In the lab, Na3Si17 (Fd-3m) shows a band gap of 0 eV (metallic, no gap). We ran r²SCAN on type-II clathrate Na3Si17 and found that its calculated VBM–CBM gap is 0.0 eV.